[GGA-PBEsol] PtZr [Pm-3m]: volume = 18.2 Å³/atom; vs experimental value: volume 18.13 Å³/atom (diffraction)
[MS0] B2 uranium antimonide: volume = 24.5 Å³/atom; vs experimental value: USb (Fm-3m): volume 29.85 Å³/atom (diffraction)